BiSi₃ in Im3̄m (+2% equibiaxial strain in (001)) was studied in r2SCAN, where its crystal density equals 5.633 g/cm^3, its mean nearest-neighbour distance equals 2.742 Å, its distance from bismuth to the closest atom in its first coordination shell equals 2.742 Å, its maximum distance from Bi to its first-shell neighbors equals 2.807 Å and its strain along the (001) plane normal equals -0.387 %.
Pb2TiSnO6 in P4/mmm was studied in LDA, where its hole effective mass mh* harmonically averaged over directions equals 0.447 m_0.
ZnSnO₃ in Cm was studied in MACE-MPA-0 (machine-learned potential), where its formation energy from the elements equals -1.54 eV atom⁻¹.
Within PET-MAD-S 1.6 (machine-learned potential), NaAuSe in P4/nmm is found to have a formation energy from the elements of -0.55 eV atom⁻¹.
Mg3Al in Pm-3m was studied in PBE+U, where its elastic stiffness c44 equals 26.29 GPa, its polycrystalline Poisson's ratio ν (Hill average) equals 0.273, its longitudinal sound speed in the polycrystalline material equals 6.195 km/s, its polycrystalline shear wave velocity equals 3.464 km/s and its elastic-constant Debye temperature TD equals 415.6 K.
Within PBE, cubic LaAlO3 in Pm-3m is found to have a unit-cell edge length a of 3.819 Å, a crystal density of 6.374 g/cm^3, a mean nearest-neighbour distance of 2.068 Å, a distance from oxygen to the closest atom in its first coordination shell of 1.910 Å and a maximum distance from O to its first-shell neighbors of 1.910 Å. Measurements on it find a = 3.79 Å (E2_1 (perovskite type), listed as cubic, diffraction). Measurements on LaAlO3 (rhombohedral perovskite, R-3c) find a density of 6.51 g/cm³.
Within PBE, ScGaO₃ in R3c (-2% equibiaxial strain in (0001)) is found to have a unit-cell edge length a of 5.125 Å, a lattice parameter c of 14.21 Å, a crystal density of 5.017 g/cm^3, a mean nearest-neighbour distance of 1.962 Å, a distance from scandium to the closest atom in its first coordination shell of 2.055 Å and a maximum distance from Sc to its first-shell neighbors of 2.175 Å.
Within SevenNet-l3i5 (machine-learned potential), tetragonal ZrOS in P4/nmm (+1% equibiaxial strain in (001)) is found to have an E(ε) − E(0) of 2.326 meV atom⁻¹ and a mean biaxial stress (tension positive) of 2.649 GPa.
Within SCAN, h-BN in P63/mmc (+1.6% uniaxial strain along [11-20]) is found to have an effective mass of electrons of 0.53 m_0.
tetragonal YOCl was studied in PBE, where its static εr equals 20.3.
fluorite PbF₂ (under 2.5 GPa) was studied in PBE0@PBE, where its calculated minimum direct band gap equals 6.565 eV. Measurements on PbF2 (Fm-3m) at ambient pressure find a band gap of 5.84 eV (298 K, reflectance).
zinc-blende InN (biaxially strained by -4.5% in the (001) plane, cell otherwise fixed) was studied in GFN1-xTB (tight binding), where its lowest ω_opt(Γ) (< 0 if imaginary) equals 470.0 cm-1.
Within CHGNet 0.3.0 (machine-learned potential), Ta₃SiC₄ in P4̄3m (uniaxial strain ∥ [001]: +3%, transverse dimensions constant) is found to have an E(ε) − E(0) of 8.357 meV atom⁻¹ and a uniaxial stress (tension positive) of 6.619 GPa.
CdZnS2 in P3m1 was studied in HSE06@PBE, where its calculated minimum direct band gap equals 2.392 eV.
Cd4S2SeTe in R3m was studied in PBEsol, where its unit-cell edge length a equals 4.280 Å, its lattice parameter c equals 42.12 Å, its crystal density equals 5.370 g/cm^3, its mean nearest-neighbour distance equals 2.576 Å, its distance from cadmium to the closest atom in its first coordination shell equals 2.511 Å and its maximum distance from Cd to its first-shell neighbors equals 2.806 Å.
MnBr₂ in C2/m (under 1.5 GPa) was studied in vdW-DF-C09, where its maximum spin magnetic moment on a single atom equals 4.394 μB. When MnBr2 (CdI2 type, P-3m1) at ambient pressure is measured, the ordered moment is 5 μB (for Mn).